Computed values

Compound	Symmetry	System	Theory	Remark	Result	observed
tetragonal Sc3Ga2N5(110) slab	I4/mmm	6.6-Å-thick slab	PBEsol	-	mean distance to the nearest neighbour 2.120 Å; distance between the film's outermost nuclei 4.410 Å; shortest distance between two atoms 2.035 Å	-
Ni2Al5	C2/m	-	r2SCAN	-	density of states within about 0.2 eV of the Fermi level 0.328 states/eV per atom	-
rhombohedral GaAl3O6	R3	neutral missing aluminum atom (site 2 of 3), 40-atom cell, μ_i = μ_i(pure element)	PBE	doubtful: it includes the strain energy of another functional's geometry	defect formation energy 11.9 eV	-
hexagonal CaCuP(11-20) slab	P6_3/mmc	8.0-Å-thick slab	optB86b-vdW	-	ionization energy 3.8 eV	-
tetragonal AgCuAl2	P4mm	-	PBE	-	density of states within about 0.2 eV of the Fermi level 0.362 states/eV per atom	-
orthorhombic CoNiSi4(100) slab	Pmmn	3.8-Å-thick slab	r2SCAN	-	work function 4.7 eV	-
SiC	Pmma	(100) surface, 6.0 Å film	r2SCAN	-	mean distance to the nearest neighbour 1.743 Å; distance between the film's outermost nuclei 4.628 Å; shortest distance between two atoms 1.576 Å	-
cubic Pd3In(111) slab	Pm-3m	4.5-Å-thick slab	LDA	-	density of states within about 0.2 eV of the Fermi level 0.925 states/eV per atom	-
cubic PtSiS(001) slab	P2_13	11.7-Å-thick slab	r2SCAN	-	ionization energy 5.7 eV	-
triclinic Mg2La12InPb	P1	-	PET-OMat-S (machine-learned potential)	-	shear modulus (Hill average) 13.75 GPa; Young's modulus (Hill average) 35.96 GPa; highest zone-centre vibration of the computed cell 187.1 cm⁻¹; energy of mixing from MgLa6In and MgLa6Pb in the Cm structure -0.398 meV/atom	-
Cu2Sb-type manganese aluminum germanide(100) slab	P4/nmm	9.6-Å-thick slab	PBE	-	net moment 0.7 μB/atom	-
orthorhombic In3PAsSb	Imm2	-	PBEsol	-	lattice constant a 4.351 Å; lattice constant b 4.352 Å; lattice constant c 18.40 Å; density 5.453 g/cm³; mean distance to the nearest neighbour 2.633 Å; shortest distance between two atoms 2.583 Å	-
cubic NbFeCoSi	F-43m	-	PBEsol	-	net moment 0.5 μB/atom	-
monoclinic NaLiY2Se4	C2/m	-	PBEsol	-	lattice constant a 13.46 Å; lattice constant b 4.051 Å; lattice constant c 7.016 Å	-
orthorhombic AuCuSn8(010) slab	C222	11.8-Å-thick slab	PBE	-	mean distance to the nearest neighbour 2.783 Å; distance between the film's outermost nuclei 8.721 Å; shortest distance between two atoms 2.732 Å	-
B20 nickel monosilicide	-	bismuth substituting for silicon, doped with 12.5% bismuth	LAK	-	density of states within about 0.4 eV of the Fermi level 0.382 states/eV per atom	-
trigonal Sr4AlGa3Si4H4	P3m1	-	r2SCAN	-	volume 19 Å³/atom	-
rock-salt SrO	Fm-3m	-	HSE06	-	calculated band gap 4.8 eV	band gap 5.7 eV
trigonal In2PSb	P3m1	neutral antimony-on-indium antisite defect (next to 1 P and 3 Sb), calculated in a cell of 36 atoms	HSE06	doubtful	net spin moment of the cell 0.004 μB	-
monoclinic Sb4Se3Te3	Pm	atomically thin sheet, 1 monolayer	PBE+D3(BJ)	-	calculated band gap 0.7 eV	bulk Sb2Se1.5Te1.5 (alloy): optical gap 0.09 eV (optical properties)
trigonal InGaPSb	P3m1	neutral phosphorus-on-indium antisite defect, biaxially strained by -2.4% in the (0001) plane (ordered-cell indices), supercell of 36 atoms, chemical potentials of the pure elements	PBE	-	defect formation energy 1.9 eV	-
Ga3AlO6	R3	N substituting for O (site 1 of 2), 16.7% N	HSE06@PBE	doubtful	calculated widest gap near the Fermi level 2.042 eV	Al0.5Ga1.5O3 (alloy, monoclinic beta, C2/m): band gap 5.15 eV (film, XPS energy loss onset)
Ga2AlAsSb2	P3m1	(11-20) surface, 6.4 Å film	LDA	-	electron affinity 4.9 eV	-
tetragonal Fe4Co3Ni	P4/mmm	-	EAM (force field)	-	elastic constant C44 122.3 GPa	-